DFT results

r2SCAN meta-GGA predicts that N<sub>3</sub>Sc<sub>2</sub>V (I4/mmm) has a formation energy of -1.8 eV/atom.
r2SCAN+rVV10 predicts that Al<sub>7</sub>InSb<sub>8</sub> (C2) has a density of 4.45 g/cm³, an energy above competing phases of 2 meV/atom and a cohesive energy of 3.43 eV/atom.
r2SCAN+rVV10 predicts that the (001) surface of Pd7PtIn2Al2 (Pm) has a surface energy of 1.8 J/m2.
Experiment gives CoPt (P4/mmm) an ordered moment of 1.7 μB (for Co, on a powder) and a saturation magnetisation of 1 T (0 K, bulk). r2SCAN meta-GGA predicts that CoPt (P4/nmm) has a largest atomic moment of 2.13 μB, a magnetisation of 1.02 T, a size of the spin polarisation at Fermi level of 63 % and a lead of parallel spins over the best other order of 19 meV per magnetic atom.
HSE06 hybrid DFT gives Gd<sub>7</sub>O<sub>20</sub>Ti<sub>5</sub> (Pm) a calculated band gap of 2.4 eV.
r2SCAN meta-GGA gives As<sub>16</sub>Ca<sub>7</sub>Mn<sub>16</sub>Si (Cm) a magnetic moment of 0.0 μB/atom.
r2SCAN meta-GGA predicts that C<sub>7</sub>Hf<sub>2</sub>Zr<sub>6</sub> (P4<sub>3</sub>32) has a mean surface energy of the equilibrium shape of 1.84 J/m², a flatness of the equilibrium shape of 1, an elongation of the equilibrium shape of 1 and a formation energy of a 5 nm particle of -0.770 eV per atom.
r2SCAN meta-GGA gives C<sub>3</sub>O<sub>8</sub>Sc<sub>10</sub> (P-1) a magnetic moment of 0.0 μB/atom.
r2SCAN meta-GGA predicts that CsPd2Cu4P2 (P4/mmm) has a magnetic moment of 0.0 μB/atom.
r2SCAN meta-GGA predicts that As<sub>2</sub>K<sub>2</sub>Li<sub>2</sub>NiS<sub>2</sub>Sr (Pmma) has a magnetic moment of 0.0 μB/atom.
r2SCAN meta-GGA predicts that the (111) surface of Ta19Pt3Zn8 (Cm) has a surface energy of 2.5 J/m2.
r2SCAN meta-GGA predicts that Ce<sub>6</sub>O<sub>15</sub>U (P3m1) has a magnetic moment of 0.0 μB/atom.
r2SCAN+D4 gives germanium ditelluride (P3m1) a volume of 30 Å³/atom.
r2SCAN meta-GGA predicts that Ba<sub>4</sub>SrH<sub>4</sub>(CN<sub>2</sub>)<sub>3</sub> (C2/m) has a magnetic moment of 0.0 μB/atom.
r2SCAN meta-GGA predicts that Lu<sub>3</sub>Nb<sub>2</sub>O<sub>12</sub>W (P-1) has a bulk modulus of 112 GPa.
Measurements on NbPt2 (Immm) find a volume of 15.60 Å³/atom (diffraction). r2SCAN meta-GGA predicts that NbPt<sub>2</sub> (Immm) has a volume of 16 Å³/atom.
the study of a defect in DD-RSH-CAM (with r2SCAN's lattice and size correction) gives H<sub>i</sub> in hafnium titanate (I4<sub>1</sub>md) a defect's donor level by DD-RSH-CAM, below the conduction-band bottom of 1.63 eV, a defect's deepest level by DD-RSH-CAM, from the nearer band edge of 1.63 eV and a formation energy of interstitial H⁺ at the valence-band top, from H2 gas, by DD-RSH-CAM of -2.96 eV.
r2SCAN+U gives NiO<sub>3</sub>Pt (R-3) a density of 9.47 g/cm³ and an energy above competing phases of 10 meV/atom.
r2SCAN meta-GGA gives CaGa4O7 (C2/c) a magnetic moment of 0.0 μB/atom.
r2SCAN meta-GGA gives TaNi4Be (I4/mmm) a density of 10.77 g/cm³, an energy above competing phases of 14 meV/atom, a cohesive energy of 5.43 eV/atom and a states at Fermi level of 0.25 per eV per atom.
r2SCAN meta-GGA gives ThCo5P3H (Cmcm) a density of 8.70 g/cm³, an energy above competing phases of 43 meV/atom, a cohesive energy of 4.84 eV/atom and a states at Fermi level of 0.39 per eV per atom.
r2SCAN meta-GGA gives CuNa<sub>3</sub>Se<sub>2</sub> (R-3c) a formation energy of -1.0 eV/atom.
PBEsol against the same mixture relaxed again gives copper(I) vanadate (I-42m) (compare: mixture) an energy in PBEsol above the mixture of its competing phases of 39 meV per atom.
As measured, InVO4 (Cmcm) has a bulk modulus of 69 GPa (CrVO4-type). r2SCAN+U predicts that InVO4 (Cmcm) has a bulk modulus of 87 GPa.
r2SCANh predicts that KNa11BiNb3O16 (Cm) has a formation energy of -2.2 eV/atom.
r2SCAN meta-GGA predicts that the (10-11) surface of Ir3Te2Se6 (R-3) (remark: on the Se side of (10−11), next to Ir) has a barrier to splitting adsorbed CH4 in r2SCAN of 0.81 eV.
r2SCAN meta-GGA gives MnGaN2 (P-4m2) a volume of 12 Å³/atom.
a learned potential (on structures that it relaxed and DFT didn't) gives Ba<sub>2</sub>BiCuO<sub>6</sub> (Fm-3m) (ion: O, by: vacancy, directions: 3) a migration barrier for O by vacancies in all three directions, by a learned potential of 0.91 eV.
r2SCAN meta-GGA gives Co<sub>2</sub>N<sub>2</sub>Zn (C2/m) a density of 6.04 g/cm³, an energy above competing phases of 313 meV/atom, a cohesive energy of 3.83 eV/atom and a states at Fermi level of 0.42 per eV per atom.
r2SCAN+rVV10 predicts that silicon monoselenide(0 1 0) (Cmc2<sub>1</sub>) has a surface energy of 0.1 J/m2.
r2SCAN+rVV10 gives As<sub>2</sub>BeSi (Pmc2<sub>1</sub>) a bulk modulus of 86 GPa.
HSE06 hybrid DFT gives LaLuO<sub>5</sub>V (Pnma) a formation energy of -3.3 eV/atom.